Simulation summary

| formula | space group | case | experiment | method | remark | top zone-centre optical mode [cm⁻¹] |
|---|---|---|---|---|---|---|
| Hf2Nb2C3 | C2/m | - | - | PET-MAD-S 1.6 (machine-learned potential) | without LO-TO splitting | 650 |
| triclinic BiSb$_3$P$_4$Te$_4$ | No. 1 | - | - | vdW-DF2 | doubtful: it relaxed to a cell whose proportions differ from the given one's by over 8%; without LO-TO splitting | 363 |
| Au2Ag2Ga | P4/mbm | - | - | SevenNet-l3i5 (machine-learned potential) | without LO-TO splitting | 195 |
| orthorhombic NbMo$_5$ | No. 65 | - | - | PBEsol | without LO-TO splitting | 272 |
| Ni3Mn3Ga2 | Pmmm | - | - | PBEsol | not the ground state; without LO-TO splitting | 285 |
| monoclinic Ca$_3$PdCu | No. 11 | - | - | PET-OMAD-S (machine-learned potential) | without LO-TO splitting | 226 |
| tetragonal SrEu$_4$Ag$_5$ | No. 123 | - | - | PET-OMat-S (machine-learned potential) | without LO-TO splitting | 102 |
| monoclinic WNb$_2$Ge$_2$Si$_4$ | No. 12 | - | - | PET-MAD-S 1.6 (machine-learned potential) | without LO-TO splitting | 353 |
| trigonal Li$_2$TiBr$_6$ | No. 162 | - | - | MACE-MPA-0+D3(BJ) (machine-learned potential) | without LO-TO splitting | 315 |
| monoclinic NaGaP | No. 12 | - | - | PET-OMat-S (machine-learned potential) | without LO-TO splitting | 307 |
| Co2NiAl4 | R-3m | - | - | PBEsol | without LO-TO splitting | 384 |
| tetragonal Ca$_3$ScPt$_4$ | No. 123 | - | - | SevenNet-0 (machine-learned potential) | without LO-TO splitting | 204 |
| tetragonal BeHg$_4$Se$_5$ | No. 82 | - | - | PBEsol | without LO-TO splitting | 450 |
| cubic BaSi$_2$ | No. 212 | ε$_{biax}$ = -1.5% in the (001) plane | BaSi2 (orthorhombic, Pnma): highest zone-centre phonon = 486 cm⁻¹ (film, Raman microscopy) | r2SCAN | without LO-TO splitting | 366 |
| cubic ordered NbCoSi$_{0.25}$Ge$_{0.75}$ | No. 215 | - | - | PET-OMat-S (machine-learned potential) | without LO-TO splitting | 334 |
| rhombohedral Zr$_2$Si$_5$C$_7$ | No. 160 | - | - | PET-OMat-S (machine-learned potential) | without LO-TO splitting | 883 |
| Mg2GeSn3O6 | Cm | - | - | MACE-MPA-0 (machine-learned potential) | doubtful: it relaxed to a cell whose proportions differ from the given one's by over 8%; without LO-TO splitting | 541 |
| Rb2InBiCl6 | R3 | - | - | MACE-MPA-0 (machine-learned potential) | without LO-TO splitting | 235 |
| monoclinic LaPdAl | No. 12 | - | - | MACE-MPA-0 (machine-learned potential) | without LO-TO splitting | 278 |
| orthorhombic VIrRhCo | No. 47 | - | - | SevenNet-l3i5 (machine-learned potential) | without LO-TO splitting | 242 |
| tetragonal CS$_2$ | No. 136 | - | CS2 (Cmce): highest zone-centre phonon = 1530 cm⁻¹ (ATR infrared) | vdW-DF | without LO-TO splitting | 1483 |
| Cu7In | Fm-3m | - | - | PBEsol | without LO-TO splitting | 264 |
| orthorhombic Au$_2$HgSnS$_2$Te$_2$ | No. 42 | - | - | MACE-MPA-0 (machine-learned potential) | without LO-TO splitting | 270 |
| monoclinic TaTiPt$_{10}$ | No. 12 | - | - | EAM (force field) | without LO-TO splitting | 238 |